Simulation summary

r2SCAN meta-GGA run on Sc3Li10TeI17 [I-4c2, #120] finished: crystallographic density Dx = 4.20 g/cm³, energy relative to competing phases = 35 meV/atom, cohesive energy = 3.04 eV per atom
r2SCAN meta-GGA run on Fe2MnB4 [Immm, #71] finished: Fermi velocity (RMS average) = 3.00 10⁵ m/s, majority-minus-minority spin difference in the squared Drude plasma frequency Δ(ω_p²) = 0.0 eV²
r2SCAN meta-GGA run on Fe3N [C2221] finished: Fermi velocity (RMS average) = 2.27 10⁵ m/s, majority-minus-minority spin difference in the squared Drude plasma frequency Δ(ω_p²) = 0.0 eV²
DFT (PBEsol) run on Os4RaSb12 [Im-3, #204] finished: mean linear thermal expansion coefficient at room temperature (full QHA, PBEsol) = 8.4 ppm/°C, fraction of the positive thermal expansion canceled by negative-Grüneisen modes at room temperature (PBEsol) = 1 %
optB86b-vdW run on BiCl3 [Cmcm, #63] finished: formation enthalpy = -1.2 eV per atom [lab value: BiCl3 (phase not stated): formation enthalpy -379.1 kJ/mol (298 K)]
an optimally tuned hybrid (PBE-based, with a spin-orbit correction) run on TaBiO4 [C2/c, #15] finished: calculated band gap indirectness (E_dir − Eg) from the optimally tuned hybrid = 0.21 eV
r2SCAN+rVV10 run on SrSbI [P4/nmm] finished: average volume per atom = 34 Å³/atom
linear response in PBEsol run on WC-type NbN finished: electron-phonon coupling parameter λel-ph = 0.10 [lab value: NbN (Fm-3m): electron–phonon coupling constant 0.906 (by McMillan's formula)]